MoGe2 [P6222]
functional: DFT (r2SCAN)
mean atomic volume: 15.0 A^3/atom
experiment: MoGe2 (Pnma): volume = 15.65 Å³/atom (diffraction)

tetragonal CaAg₂Si₂ [I4/mmm], (100) plane strained biaxially by +1.2%
functional: hybrid DFT (HSE06)
mean atomic volume: 19.5 A^3/atom

tetragonal CaCu₂GeSe₄ [I4̄]
functional: PET-OMat-S (machine-learned potential)
remark: without LO-TO splitting
highest Γ-point phonon frequency: 242 1/cm

rhombohedral YInS₂ [R3̄m]
functional: DFT (r2SCAN)
mean atomic volume: 25.7 A^3/atom

monoclinic Sr₃WO₆ [C2/m]
functional: DFT (r2SCAN)
E_form: -2.99 eV per atom

tetragonal TaPd₆Al [P4/mmm]
functional: WC
density of states N(E) averaged over approximately E_F ± 0.2 eV: 0.130 states/eV per atom

beta-CuCNS [R3m]
functional: DFT-PBEsol
electron effective mass m*: 1.37 m0

monoclinic LaY₂Co₄Ga₂ [C2/m]
functional: PET-OMat-S (machine-learned potential)
mean atomic volume: 18.3 A^3/atom

cubic PbTi₂HfO₆ [Fm3̄m], at 8 gigapascals
functional: PBEsol+SOC
magnitude of the largest atomic orbital magnetic moment: 0.148 Bohr magnetons

hexagonal CeCo₂Al₃ [P6/mmm]
functional: DFT (LDA)
density of states N(E) averaged over approximately E_F ± 0.2 eV: 1.358 states/eV per atom
maximum local spin moment: 0.000 Bohr magnetons

Cs2LiNF6 [Fm-3m], at 9 GPa
functional: DFT (r2SCAN)
electron effective mass m*: 1.87 m0

tetragonal Rh₈Fe [I4/mmm]
functional: SevenNet-l3i5 (machine-learned potential)
compression modulus: 256 GPa

rhombohedral MgHg₄S₂Se₃ [R3m], (0001) plane strained biaxially by -1.5%
functional: DFT (r2SCAN)
calculated VBM–CBM gap: 0.00 eV

triclinic C₂₆H₁₀N₄ [P1̄], at 6 gigapascals
functional: PET-OMat-S+D3(BJ) (machine-learned potential)
mean atomic volume: 8.5 A^3/atom
experiment: C26H10N4 (P-1) at ambient pressure: volume = 12.45 Å³/atom (100 K, diffraction)

hexagonal WMo₃Se₈ [P6̄m2], biaxially strained by -3% in the (0001) plane, cell otherwise fixed
functional: DFT (r2SCAN)
directional harmonic mean hole mass ⟨1/m_h*⟩⁻¹: 0.711 m0

tetragonal FeCoAl [I4mm]
functional: BEEF-vdW
calculated VBM–CBM gap: 0.00 eV

trigonal Pt₂Al₃ [P3̄m1]
functional: DFT-PBEsol
mean atomic volume: 15.9 A^3/atom

cubic MgCoIrSn [F4̄3m], with the lattice vectors of MgRuIrSn
functional: DFT (r2SCAN)
compression modulus: 129 GPa

orthorhombic Gd₂Ni₈AlGe [Immm]
functional: PET-OMat-S (machine-learned potential)
mean atomic volume: 14.2 A^3/atom

RuNi2Cu3 [Pm], +1% biaxial strain in the (010) plane
functional: DFT (r2SCAN)
density of states N(E) averaged over approximately E_F ± 0.2 eV: 1.019 states/eV per atom
total energy per atom referenced to zero strain: 2.767 meV per atom
mean in-plane normal stress in the tension-positive convention: 3.708 GPa

monoclinic C₁₀H₆Al₂F₄N₄ [C2/m]
functional: rVV10
directional harmonic mean hole mass ⟨1/m_h*⟩⁻¹: 3.560 m0
G_H: 3.61 GPa
isotropic Young's modulus in the Voigt–Reuss–Hill (VRH) scheme: 9.97 GPa
Poisson's ratio (Voigt–Reuss–Hill average): 0.383

monoclinic Ca₂Pb₄Se₃S₃ [P2/m]
functional: DFT-PBEsol
mean atomic volume: 26.2 A^3/atom

tetragonal PdAuGa₂ [P4/mmm]
functional: HSE03
density of states N(E) averaged over approximately E_F ± 0.2 eV: 0.241 states/eV per atom

rhombohedral Ge₂STe [R3m], (0001) plane strained biaxially by +1.5%
functional: GW (G0W0@PBE)
calculated direct band gap: 0.283 eV